- (011̄2) Pb₃CdSe₄ surface (space group R3̄m): r²SCAN+rVV10 E_surf 0.54 J m-2
- Na3BP2 (space group P21/c): r²SCAN+rVV10 bulk modulus K 27 GPa
- full-Heusler Co₂MnSn: r2SCAN maximum local magnetic moment 3.40 Bohr magnetons, magnetization 1.15 T, absolute DOS spin polarization at EF 29 %, E(lowest non-FM order) − E(FM) 103 meV per magnetic atom [experiment: ordered moment 4 μB (L2_1, for Mn); Co2MnSn (Fm-3m): saturation magnetisation 0.993 T (298 K, effective magnetisation, includes small anisotropy contribution; 100 nm film, ferromagnetic resonance)]
- ErNbN2 (space group P63/mmc): r²SCAN+rVV10 (remark: 4f moments left out) net magnetic moment μ 0.00 μB per atom
- chalcopyrite TlCuS₂: r2SCAN G 23 GPa, Young's modulus E 62 GPa
- BaSiP2 (space group I-42d): HSE06 theoretical energy gap 1.52 eV
- Cs2CuTaSe4 (space group Fddd): r²SCAN+rVV10 net magnetic moment μ 0.00 μB per atom
- Ti5P3 (space group P63/mcm): r2SCAN formation enthalpy -1.21 eV atom⁻¹
- Hf3Zr2Ni2 (space group C2/m): r2SCAN G 45 GPa, Young's modulus E 121 GPa
- (114) TiMn₂Ga₅ surface (space group I4/mmm): r2SCAN vacuum work function 4.41 eV
- (102) ZnBeGe₂N₄ surface (space group I4̄2m): r2SCAN E_surf 2.04 J m-2
- Rb₂GeTe₄ (space group P2₁/c): HSEsol theoretical energy gap 1.93 eV
- NaLiS (space group P4/nmm): HSE06 theoretical energy gap 4.23 eV
- CuV6O15 (space group P1): r²SCAN+U bulk modulus K 89 GPa
- Ti₃IrN (space group Cmcm): PBEsol formation enthalpy -1.24 eV atom⁻¹
- MnFeGaO4 (space group Imma): HSE06 theoretical minimum direct band gap 2.27 eV, crystallographic density Dx 5.32 g cm⁻³, energy above the lowest-energy combination of other phases 10 meV/atom
- potassium sodalite (K₄Al₃Si₃O₁₂Cl): diffusion Monte Carlo on cohesion (with LDA's fixed nodes) E_coh (DMC) 5.72 eV atom⁻¹
- SiN2 (space group Pa-3): r2SCAN bulk modulus K 351 GPa [experiment: bulk modulus 354 GPa]
- ZrIrBi (space group F4̄3m): the relaxation of a second structure type (r²SCAN) Eg(PbFCl-type) − Eg(original phase) at the DFT level -0.55 eV, relative volume change on going to the PbFCl-type phase 2.5 %
- Ti₃Zn₂N (space group P4₁32): r2SCAN net magnetic moment μ 0.38 μB per atom
- ZrMn₆Si₆ (space group P6/mmm): r2SCAN maximum local magnetic moment 2.22 Bohr magnetons, magnetization 0.00 T, absolute DOS spin polarization at EF 0.00 %, E(lowest non-FM order) − E(FM) -21 meV per magnetic atom
- Ti6PtAu (space group Pm-3), j: 0.0, double counting: fixed, bands: r2scan, kelvin: 600: r²SCAN+DMFT at 600 K with J = 0 eV and a fixed double counting share of the density of states projected onto magnetic ions at the poorer gap edge in dynamical mean-field theory (0 if there is no gap or a wide band sets it) 0.00 %
- HfV2H4 (space group I41/a): r2SCAN G 75 GPa, Young's modulus E 197 GPa
- orthorhombic bismuth tantalate: HSE06 theoretical minimum direct band gap 4.49 eV [experiment: BiTaO4 (P-1): band gap 2.77 eV (powder, UV-visible diffuse reflectance)]